Calculated properties

We ran PBEsol on ScPO4 (Cmmm) (remark: without LO-TO splitting) and found that its highest phonon wavenumber at q = 0 (without LO–TO splitting) is 862 cm^-1.
We ran rVV10 on trigonal HfS₈Ti₂Zr (#156) (-1% uniaxial strain along [11-20]) (remark: without LO-TO splitting) and found that its highest phonon wavenumber at q = 0 (without LO–TO splitting) is 357 cm^-1.
We ran PBEsol on trigonal CMoNTi (#157) (remark: without LO-TO splitting) and found that its highest phonon wavenumber at q = 0 (without LO–TO splitting) is 782 cm^-1.
We ran HISS on cubic Cs₂HfI₆ (#225) (remark: without LO-TO splitting) and found that its highest phonon wavenumber at q = 0 (without LO–TO splitting) is 156 cm^-1.
We ran HSEsol on orthorhombic GaLiSSe (#24) (-0.75% biaxial strain in the (001) plane) (remark: without LO-TO splitting) and found that its highest phonon wavenumber at q = 0 (without LO–TO splitting) is 383 cm^-1.
When Pt (Cmcm) is calculated with PBEsol (remark: without LO-TO splitting), the highest phonon wavenumber at q = 0 (without LO–TO splitting) is 181 cm^-1.
When orthorhombic Al₃As₂GaP₂ (#25) is calculated with PBEsol (remark: without LO-TO splitting), the highest phonon wavenumber at q = 0 (without LO–TO splitting) is 437 cm^-1.
When hexagonal BCr₂In (#194) is calculated with HSE06 (remark: doubtful; without LO-TO splitting), the highest phonon wavenumber at q = 0 (without LO–TO splitting) is 541 cm^-1.
We ran PET-MAD-S 1.6 (machine-learned potential) on rhombohedral InSTeY (#160) (remark: without LO-TO splitting) and found that its highest phonon wavenumber at q = 0 (without LO–TO splitting) is 231 cm^-1.
We ran PET-OMat-S (machine-learned potential) on orthorhombic Cd₃MgTe₄ (#25) (+3.6% shear strain between [001] and [010]) (remark: without LO-TO splitting) and found that its highest phonon wavenumber at q = 0 (without LO–TO splitting) is 243 cm^-1.
When tetragonal FeRbSe₂ (#119) is calculated with PBEsol (remark: not the ground state; without LO-TO splitting), the highest phonon wavenumber at q = 0 (without LO–TO splitting) is 317 cm^-1.
As measured, BaO (Fm-3m) has a highest zone-centre phonon of 146 cm⁻¹ (infrared TO mode). When rock-salt BaO (#225) is calculated with rigid-ion Morse (force field) (remark: without LO-TO splitting), the highest phonon wavenumber at q = 0 (without LO–TO splitting) is 273 cm^-1.
We ran r2SCAN on In3GaAlAs5 (Cm) (on the lattice of In3GaAlP5) (remark: without LO-TO splitting) and found that its highest phonon wavenumber at q = 0 (without LO–TO splitting) is 396 cm^-1.
When orthorhombic Cd₂MgO₄Zn (#74) is calculated with PBEsol (remark: without LO-TO splitting), the highest phonon wavenumber at q = 0 (without LO–TO splitting) is 486 cm^-1.
We ran PBEsol on cubic AlLu (#221) (+0.8% uniaxial strain along [001]) (remark: without LO-TO splitting) and found that its highest phonon wavenumber at q = 0 (without LO–TO splitting) is 240 cm^-1.
When stannite-type CdCu₂GeTe₄ (+1.6% uniaxial strain along [001]) is calculated with LDA (remark: without LO-TO splitting), the highest phonon wavenumber at q = 0 (without LO–TO splitting) is 220 cm^-1.
When cubic AsBi₃In₄ (#215) is calculated with r2SCAN (remark: without LO-TO splitting), the highest phonon wavenumber at q = 0 (without LO–TO splitting) is 181 cm^-1.
When tetragonal Ba₄GeP (#123) is calculated with HSE06 (remark: without LO-TO splitting), the highest phonon wavenumber at q = 0 (without LO–TO splitting) is 184 cm^-1.
When tetragonal F₄H₂KRb (#97) (at 8 GPa) is calculated with r2SCAN (remark: without LO-TO splitting), the highest phonon wavenumber at q = 0 (without LO–TO splitting) is 1537 cm^-1.
When Ti2PdAg (Fm-3m) (on the lattice of Sc2PdAg) is calculated with PBEsol (remark: without LO-TO splitting), the highest phonon wavenumber at q = 0 (without LO–TO splitting) is 151 cm^-1.
When orthorhombic CCl₂F₂ (#43) is calculated with HSE06+D3(BJ) (remark: without LO-TO splitting), the highest phonon wavenumber at q = 0 (without LO–TO splitting) is 1177 cm^-1.
When rhombohedral In₂SY₂ (#166) is calculated with PET-MAD-S 1.6 (machine-learned potential) (remark: without LO-TO splitting), the highest phonon wavenumber at q = 0 (without LO–TO splitting) is 316 cm^-1.
We ran MACE-MPA-0 (machine-learned potential) on B2 InPd (+2.25% uniaxial strain along [111]) (remark: without LO-TO splitting) and found that its highest phonon wavenumber at q = 0 (without LO–TO splitting) is 135 cm^-1.
In experiments on unstrained SeZn (zinc blende, F-43m), the highest zone-centre phonon is 205 cm⁻¹ (powder, 300 K, Raman scattering). When rhombohedral SeZn (#160) (-1% biaxial strain in the (0001) plane) is calculated with PBEsol (remark: without LO-TO splitting), the highest phonon wavenumber at q = 0 (without LO–TO splitting) is 238 cm^-1.